| Crystal | Symmetry | System | Functional | Remark | Result | expt. |
|---|---|---|---|---|---|---|
| orthorhombic Al2PAs | Pca2_1, orthorhombic | - | mTASK | - | hole effective mass (harmonic mean over directions) 0.404 m_0 | - |
| orthorhombic Cd8S2O3SeTe2 | Pmm2, orthorhombic | - | r2SCAN | - | V/N 23.8 Å^3/atom | - |
| monoclinic WSrO4 | C2/c, monoclinic | Co_W defect, 1 in 4 | r2SCAN | - | substitutional energy 8.95 eV | - |
| hexagonal GaAuSc | P-6m2, hexagonal | Cd_Ga defect, 1 in 12 | r2SCAN | - | cell length a 4.420 Å; unit-cell parameter c 6.554 Å; mean distance between the dopant and its 10 nearest neighbours 2.938 Å; relative change in volume per atom 1.016 % | - |
| Re6Fe6AlGa3 | Fmm2 | - | PET-OMat-S (machine-learned potential) | - | enthalpy of formation 0.11 eV atom⁻¹ | - |
| spinel VMg2O4 | - | Cd_V defect, 1 in 4 | PBEsol | - | cell length a 8.461 Å; mean distance between the dopant and its 4 nearest neighbours 2.115 Å; relative change in volume per atom 4.899 % | - |
| YAgSSe | R-3m | (10-11) surface, 11.2 Å film | LDA | - | surface energy per unit area 0.93 J/m² | - |
| orthorhombic ZnSc2 | Pnma, orthorhombic | - | r2SCAN | - | average DOS within approximately ±0.4 eV of the Fermi level 0.693 states/eV per atom | - |
| Au8In | C2/m | - | PBEsol | without LO-TO splitting | maximum zone-center phonon frequency (no LO-TO splitting) 141 1/cm | - |
| orthorhombic La2NTe | Cccm, orthorhombic | Se_Te defect, 1 in 8 | BEEF-vdW | - | average DOS within approximately ±0.4 eV of the Fermi level 0.548 states/eV per atom | - |
| tetragonal Pt2RuTa | P4/mmm, tetragonal | neutral Va_Ta defect, 32-atom cell | HSE06 | - | average DOS within approximately ±0.4 eV of the Fermi level 0.448 states/eV per atom | - |
| B19 TiAu | Pmma | (100) surface, 13.8 Å film | HSE06 | - | magnetic moment 0.71 Bohr magnetons per atom | - |
| orthorhombic ZnSc4S2 | Cmcm, orthorhombic | - | HSE06 | - | average DOS within approximately ±0.4 eV of the Fermi level 0.483 states/eV per atom | - |
| Rb5Cl4I | C2/m | - | PET-OMat-S (machine-learned potential) | - | V/N 40.4 Å^3/atom | - |
| tetragonal Cu2Fe4Ti5Zr | I4/mmm, tetragonal | - | PBEsol | - | average DOS within approximately ±0.4 eV of the Fermi level 0.856 states/eV per atom; ΔH_mix relative to Zr3Fe2Cu (P4/mmm) and Ti3Fe2Cu (P4/mmm) 35.95 meV per atom | - |
| VHfNbC3 | P3m1 | (11-20) surface, 6.2 Å film | HSE12s | doubtful: it includes the strain energy of another functional's geometry | surface energy per unit area 3.33 J/m² | - |
| L12-ordered PtFe3 | - | vanadium substitutional on Fe, 1 in 24 | PBEsol+DMFT | - | largest lasting magnetic moment of any d shell in the paramagnetic regime 2.150 μ_B; instantaneous d-shell moment (maximum over sites) 2.565 μ_B | - |
| monoclinic ZrHf2Sc3N6 | C2/m, monoclinic | neutral Sc_Hf defect, 36-atom cell | HISS | - | average DOS within approximately ±0.4 eV of the Fermi level 0.175 states/eV per atom | - |
| Fr2RbSb | P63/mmc | (0001) surface, 6.0 Å film | HISS | - | calculated E_g 0.59 eV | - |
| orthorhombic Ni3PdB2 | Fmm2, orthorhombic | - | r2SCAN | - | cell length a 4.394 Å; unit cell dimension b 7.211 Å; unit-cell parameter c 7.120 Å; ρ 8.953 g/cc; avg. NN distance r_NN 2.143 Å; average distance between Pd and its 15 nearest neighbours 2.534 Å | - |
| β-SO3 | P2_1/c, monoclinic | - | HSE06+D3 | - | cell length a 6.157 Å; unit cell dimension b 4.078 Å; unit-cell parameter c 9.094 Å; cell angle beta (conventional cell) 109.1 degrees | a = 6.2, b = 4.06, c = 9.31 Å (X-ray diffraction, on the paper's own axes) |
| monoclinic Pt8Ca3Sr | Cm, monoclinic | Ba_Ca defect (next to 1 Ca, 12 Pt and 3 Sr), 1 in 9 | optB88-vdW | - | average DOS within approximately ±0.4 eV of the Fermi level 0.557 states/eV per atom | - |
| hexagonal Nb4B2SnAs | P-6m2, hexagonal | (11-20) surface plane, 5.0 Å film | PBEsol | - | surface energy per unit area 2.68 J/m² | - |
| Ti5Ru3 | P4/mmm | (110) surface, 10.8 Å film | HISS | doubtful: it includes the strain energy of another functional's geometry | surface energy per unit area 2.65 J/m² | - |
| HgZn2SeTe2 | P3m1 | I substituting for Se (next to 4 Zn), 1 in 6 | r2SCAN | - | substitutional energy 1.08 eV | - |
| NiC2O4 | P21/c | neutral Ni vacancy, 28-atom cell | LDA | not the ground state | net spin magnetic moment per cell 3.948 μ_B; maximum atom-resolved spin moment 1.143 μ_B | - |
| orthorhombic Y2SrO4 | Cmcm, orthorhombic | - | TASK | doubtful | hole effective mass (harmonic mean over directions) 1.656 m_0 | - |
| monoclinic ZnCsBr3 | C2/m, monoclinic | (001) surface plane, 17.4 Å film | HSE06 | - | calculated minimum vertical band gap 5.192 eV | - |
| orthorhombic Bi2SSe2 | Pnma, orthorhombic | (010) surface plane, 8.1 Å film | r2SCAN | - | calculated minimum vertical band gap 1.926 eV | - |
| rhombohedral Sr2SbBr | R-3m, rhombohedral | neutral Va_Br defect, 28-atom cell | r2SCAN | doubtful | net spin magnetic moment per cell 1.002 μ_B | - |
| Pt5Cu6Zn | Immm | (001) surface, 17.1 Å film | PET-OMat-S (machine-learned potential) | - | surface energy per unit area 1.70 J/m² | - |
| tetragonal Ni2PtRh | P4mm, tetragonal | - | r2SCAN | doubtful: it includes the strain energy of another functional's geometry | enthalpy of formation 0.00 eV atom⁻¹ | - |